DFT results

monoclinic Ge4Bi3SbSe10 [Pm] by GGA-PBEsol → Ge2Sb2Se5–Ge2Bi2Se5 mixing energy (Cm endmembers as reference) 1.525 meV per atom
tetragonal LaAl4(100) slab [I4/mmm], d_slab = 4.3 Å by WC (remark: doubtful) → D(E) averaged from about 0.2 eV below to about 0.2 eV above E_F 0.684 states/eV per atom
LiGaAsI [R3m] by MACE-MPA-0 (machine-learned potential) (remark: without LO-TO splitting) → highest optical phonon frequency at Γ 377 1/cm
rhombohedral Ga2TeSe [R3m], freestanding sheet, number of layers: 4 by PBE+D3(BJ) → calculated bandgap 0.32 eV [measured: GaTe0.5Se0.5 (alloy, monoclinic, C2/m): band gap = 1.8 eV (nanostructure, photoluminescence)]
rhombohedral In2PSb(11-20) slab [R3m], d_slab = 4.4 Å by GGA-PBE → ionization energy 5.06 eV
tetragonal Zr4CuHg(101) slab [P4/mmm], d_slab = 12.4 Å by GGA-PBE → D(E) averaged from about 0.2 eV below to about 0.2 eV above E_F 1.033 states/eV per atom
cubic BSb(110) slab, d_slab = 9.3 Å by GGA-PBEsol (remark: doubtful: the gap is so narrow that the bands may be crossed or inverted) → calculated bandgap 0.13 eV
monoclinic In3Al2GaP3As3(010) slab [Cm], d_slab = 12.3 Å by PBE0@PBE → calculated bandgap 2.42 eV
hexagonal MoSeTe [P-6m2], As_Te center, sublattice concentration 1/8 by rev-vdW-DF2 → length of lattice vector a 3.374 Å, unit-cell parameter c 13.61 Å, average distance from the dopant site to its 3 nearest neighbors 2.581 Å, relative variation of the volume per atom -1.897 %
trigonal HfZrSe4 [P-3m1], V_Zr× center, 36-atom cell, chemical potentials of the pure elements by r²SCAN (remark: doubtful: it includes the strain energy of another functional's geometry) → formation energy 8.05 eV
rhombohedral VTaC2(10-10) slab [R-3m], d_slab = 4.4 Å by r²SCAN → D(E) averaged from about 0.2 eV below to about 0.2 eV above E_F 0.486 states/eV per atom
Rb2PdC2 [P-3m1], (11-20) surface, 8.0 Å film by GGA-PBEsol → electron affinity χ 1.82 eV
monoclinic ScAlN2 [Cm] by HSE → calculated bandgap 4.12 eV
monoclinic In2Ga2S3Se [Pm] by PBE+D3(BJ) → harmonic average of the effective mass of holes over crystal directions 0.554 m_0
orthorhombic In4GaPAs4(010) slab [Imm2], d_slab = 4.2 Å by GGA-PBEsol → surface formation energy 0.49 J/m^2
cubic CuRh2O4 [Fd-3m] by GGA-PBE (remark: doubtful: it includes the strain energy of another functional's geometry) → formation energy per atom -0.77 eV atom⁻¹
orthorhombic TiW2NbSi4 [Pmm2], V_W× center (next to 6 Si, 4 Ti and 2 W), calculated in a cell of 32 atoms by r²SCAN → average outward relaxation of the first-neighbor shell around the defect -0.040 Å, largest displacement magnitude among host-lattice atoms 0.153 Å
MgZnGe2O6 [R3] by GGA-PBE (remark: doubtful: it includes the strain energy of another functional's geometry) → formation energy per atom -1.82 eV atom⁻¹
rhombohedral YCl [R-3m], freestanding sheet, number of layers: 2 by PBE+D3(BJ) → energy of cleavage 0.24 J/m^2
MgPdO2 [R-3m], (10-10) surface, 4.4 Å film by LDA → work function φ 5.09 eV
rhombohedral YCoO3(11-20) slab [R-3c], d_slab = 7.9 Å by MACE-MPA-0+D3(BJ) (machine-learned potential) → surface formation energy 1.23 J/m^2
rhombohedral ZnGeBr6 [R3] by PBE+D3(BJ) → length of lattice vector a 6.440 Å, unit-cell parameter c 18.46 Å, calculated density 4.638 g cm⁻³, mean NN distance 2.525 Å, average spacing between neighboring layers 6.154 Å
trigonal Si3Ge2Sn [P3m1] by vdW-DF-C09 → calculated highest occupied to lowest unoccupied eigenvalue gap 0.000 eV
hcp Ag [P63/mmc], O_i× center, calculated in a cell of 36 atoms by GGA-PBEsol (remark: doubtful) → D(E) averaged from about 0.4 eV below to about 0.4 eV above E_F 0.295 states/eV per atom